First-principles data

According to an estimate of Ce³⁺'s light (r²SCAN+U ΔSCF and a learned potential's force constants), Li4Sr2CaSi2N6 (Cm) has an estimated Ce³⁺ Stokes shift of 0.37 eV and an estimated bandwidth of each component of the Ce³⁺ emission doublet at 300 K of 256 meV.